DFT results

According to DFT-PBE, Sn3Sb4 (space group No. 176) has a V/N of 40.0 Å³ per atom. According to PW91, Sr2CP2Cl2 (space group No. 12) has a V/N of 27.5 Å³ per atom. According to DFT-PBEsol, β-MnO2 (under +4.5% shear between [100] and [001]) has an average nearest-neighbor distance ⟨dNN⟩ of 1.854 Å, a shortest Mn–neighbor distance in the first coordination shell of 1.854 Å and a longest Mn bond length in the first coordination shell of 1.881 Å. As measured, MoO3 (orthorhombic alpha-MoO3, Pnma) has a smallest direct gap of 3.2 eV (nanostructure, diffuse reflectance spectroscopy). At the r2SCAN+rVV10 level, MoO3 (space group No. 40) shows a computed smallest valence-to-conduction band gap at the same k-point of 3.403 eV. At the DFT-PBEsol level, Mg6CdZnO8 (space group No. 10) (+1.5% biaxial (010) strain at constant perpendicular cell length) shows an energy difference ΔE with respect to the unstrained lattice of 4.629 meV/atom and a mean in-plane stress (negative in compression) of 5.397 GPa. According to DFT (LDA), PbFCl-type BiOBr (-0.75% uniaxial deformation along [100]) (remark: doubtful) has a mh* (harmonic average over directions) of 1.023 m0. According to MACE-MPA-0 (machine-learned potential), SrGa2O4 (space group Cc) (remark: without LO-TO splitting) has a highest phonon wavenumber at q = 0 (without LO–TO splitting) of 721 1/cm. When GeO2 (P42/mnm) is measured, the volume is 9.20 Å³/atom (diffraction). At the PET-OMAD-S (machine-learned potential) level, ideal beta-cristobalite GeO2 shows a V/N of 20.9 Å³ per atom. At the DFT-PBE level, LiY2Si2 (space group P4/mbm) shows a ΔHf of -0.67 eV/atom. Measurements on SiO2 (P42/mnm) at ambient pressure find an optical gap of 8.75 eV (single crystal, 290 K, optical absorption threshold). According to r2SCAN+rVV10, alpha-cristobalite SiO2 (pressurized to 6 GPa) has a computed smallest valence-to-conduction band gap at the same k-point of 6.724 eV. At the PBEsol+D3(BJ) level, NaInH4 (space group No. 166) shows a V/N of 10.6 Å³ per atom. At the PBE+D3(BJ) level, cubic SrF2 (space group Fm-3m) (+2.4% biaxial strain in the (110) plane) shows an energy difference ΔE with respect to the unstrained lattice of 6.781 meV/atom and a mean in-plane stress (negative in compression) of 2.619 GPa. According to PBE+D3(BJ), TaSnTe4 (space group No. 10) has a V/N of 29.2 Å³ per atom. At the DFT-PBEsol level, NaFeO2 (space group No. 12) (+2% uniaxial deformation along [001]) (remark: doubtful) shows a lattice constant b of 2.947 Å and an average nearest-neighbor distance ⟨dNN⟩ of 2.091 Å. According to DFT-PBE, B20 CoSi (space group No. 198) has a V/N of 11.0 Å³ per atom. According to MACE-MPA-0 (machine-learned potential), HfZr4N5 (space group No. 87) has a lowest optical-branch frequency at the BZ center (negative for an imaginary mode) of 106.8 1/cm.